First-principles data

According to WC, Sn2CdPb2S5 (space group R-3m, no. 166) has a formation energy of -0.58 eV/atom.
According to PET-OMat-S (machine-learned potential), CuAg2SbSe4 (space group I-42m, no. 121) has a shear modulus (Hill average) of 13.19 GPa, a Young's modulus (Hill average) of 36.41 GPa, an elastic constant C11 of 60.77 GPa, an elastic constant C12 of 41.62 GPa, an elastic constant C13 of 47.23 GPa and an elastic constant C33 of 62.75 GPa.
According to MACE-MPA-0 (machine-learned potential), TlRbSiSe3 (space group P1, no. 1) has a shear modulus (Hill average) of 3.24 GPa, a Young's modulus (Hill average) of 8.81 GPa, a highest zone-centre vibration of the computed cell of 439.1 cm⁻¹, a Poisson's ratio (Hill average) of 0.362, a longitudinal speed of sound in a polycrystal of 1.825 km/s and a transverse speed of sound in a polycrystal of 0.849 km/s.
According to HISS, ordered In0.4Ga0.2Al0.4P (space group R3m, no. 160) has an electron effective mass of 0.34 m_e.
According to DFT-PBEsol, GaHg2Ag (space group R3m, no. 160) has a formation energy of 0.03 eV/atom.
At the DFT-HSE06 level, CuYS2 (space group P3m1, no. 156) (remark: without LO-TO splitting) shows a highest zone-center phonon of 334 cm-1.
At the r2SCAN+D3(BJ) level, TaO2H (space group R3m, no. 160) shows a volume of 9.7 Å³/atom.
According to MACE-MPA-0 (machine-learned potential), InHf4B2P (space group P-6m2, no. 187) (remark: without LO-TO splitting) has a highest zone-center phonon of 419 cm-1.
At the rVV10 level, AsF4 (space group P1) (at 3 GPa) shows a lowest optical phonon at the zone centre (negative if imaginary) of 68.00 cm⁻¹.
At the MACE-MPA-0 (machine-learned potential) level, SnZr4C2Se (space group P-6m2, no. 187) shows a formation energy of -1.01 eV/atom.
According to DFT-PBEsol, GaZnAg2 (space group I-4m2, no. 119) has a density of states within about 0.2 eV of the Fermi level of 0.318 states/eV per atom, a mean Fermi velocity of 8.995 10⁵ m/s, a shear modulus (Hill average) of 23.18 GPa, a Young's modulus (Hill average) of 64.55 GPa, an elastic constant C11 of 120.6 GPa and an elastic constant C12 of 90.02 GPa.
At the vdW-DF-cx level, NiSe2 (space group P-3m1) (+2.4% biaxial strain in the (0001) plane) (remark: without LO-TO splitting) shows a highest zone-center phonon of 240 cm-1.
At the DFT-HSE06 level, GaAgAu2 (space group I4/mmm, no. 139) (in the unit cell of Pt2AgGa) (remark: doubtful) shows a mean Fermi velocity of 15.22 10⁵ m/s.
According to DFT-PBEsol, PtBa2Se (space group P4/mmm, no. 123) has a bulk modulus of 41 GPa.
At the DFT-HSE06 level, Au2ZrMg (space group P63/mmc, no. 194) shows a density of states within about 0.2 eV of the Fermi level of 0.341 states/eV per atom.
According to DFT-r2SCAN, GeSi4C (space group Imm2, no. 44) (in the unit cell of SnSi4C) has a calculated band gap of 0.00 eV.
At the DFT-HSE06 level, CdNi2Ca (space group R-3m, no. 166) shows a volume of 19.6 Å³/atom.
According to DFT-r2SCAN, SnHgCu2S4 (space group I-42m, no. 121) has a formation energy of -0.41 eV/atom.
At the PET-OMat-S (machine-learned potential) level, Au2Pd3La (space group P6/mmm, no. 191) shows a formation energy of -0.64 eV/atom.
At the BLYP level, AgCa2 (space group I4/mmm, no. 139) shows an elastic constant C13 of 22.58 GPa, an elastic constant C33 of 43.30 GPa, an elastic constant C44 of 18.28 GPa, a Poisson's ratio (Hill average) of 0.295, a longitudinal speed of sound in a polycrystal of 3.819 km/s and a transverse speed of sound in a polycrystal of 2.061 km/s.
According to DFT-PBEsol, In2Mg2O5 (space group R3m, no. 160) (remark: without LO-TO splitting) has a highest zone-center phonon of 667 cm-1.
According to DFT-PBEsol, Hf2Sc2O5Se2 (space group I4/mmm, no. 139) has a bulk modulus of 135 GPa.
At the DFT-PBEsol level, RbCl2 (space group I4/mmm) shows a static dielectric constant of 9.0.
According to DFT-HSE06, Zn2SnSiO6 (space group R3) (+3.6% biaxial strain in the (11-20) plane) has a calculated band gap of 3.42 eV.
At the DFT-HSE06 level, In3BN3P (space group P3m1, no. 156) ((11-20) in-plane biaxial strain of -1%) shows a calculated band gap of 0.19 eV.
At the DFT-HSE06 level, ordered ZnHf0.5Ti0.5O3 (space group R3, no. 146) (remark: without LO-TO splitting) shows a highest zone-center phonon of 778 cm-1.
At the DFT-r2SCAN level, TaAg3SSe3 (space group R3m, no. 160) ((0001) biaxial strain, ε∥ = -2.25%, ε⊥ = 0) shows a lowest optical phonon at the zone centre (negative if imaginary) of 32.33 cm⁻¹, a mean electronic relative permittivity of 5.091 and a long-wavelength refractive index (mean over directions) of 2.256.
According to PET-OMat-S (machine-learned potential), WZn2MgAs4 (space group I-42m, no. 121) has a shear modulus (Hill average) of 16.62 GPa, a Young's modulus (Hill average) of 45.31 GPa, an elastic constant C11 of 72.79 GPa, an elastic constant C12 of 44.36 GPa, an elastic constant C13 of 46.65 GPa and an elastic constant C33 of 74.19 GPa.
At the DFT-PBEsol level, Si2CN4 (space group Aea2, no. 41) ([001]–[100] shear strain: +0.75%) shows a static dielectric constant of 6.6.
At the DFT-PBEsol level, AlZn2AuTe4 (space group I-42m, no. 121) (remark: doubtful) shows a static dielectric constant of 13.2.
According to EAM (force field), B2 PdCu (space group Pm-3m) has a volume of 13.7 Å³/atom. Experiment gives PdCu (Pm-3m) a volume of 13.34 Å³/atom (diffraction).
At the DFT-r2SCAN level, Li2KP (space group R-3m, no. 166) shows a formation energy of -0.67 eV/atom.